Crystal & Space group & Case & Theory & Remark & Top optical phonon [cm-1] & experimental value \\
\hline
RbPbIrH₆ & P3m1, trigonal & - & PET-OMAD-S (machine-learned potential) & without LO-TO splitting & 2042 & - \\
HfCuZn & Immm, orthorhombic & - & PET-OMAD-S (machine-learned potential) & without LO-TO splitting & 231 & - \\
Ti2CoAl3 & R-3m & - & EAM (force field) & doubtful: it relaxed to a cell whose proportions differ from the given one's by over 8%; without LO-TO splitting & 441 & - \\
MgSiO3 post-perovskite & Cmcm & +2% uniaxial strain along [010], other dimensions held & r2SCAN+D4 & without LO-TO splitting & 825 & unstrained MgSiO3 (R-3): highest zone-centre phonon 802 cm⁻¹ (powder, 293 K, Raman spectroscopy) \\